{"formula": "rocksalt LiCl", "sg": "Fm-3m", "xc": "PBE+D3(BJ)", "E_form [eV/atom]": -1.97, "measured": "formation enthalpy -408.3 kJ/mol (at 298 K)"}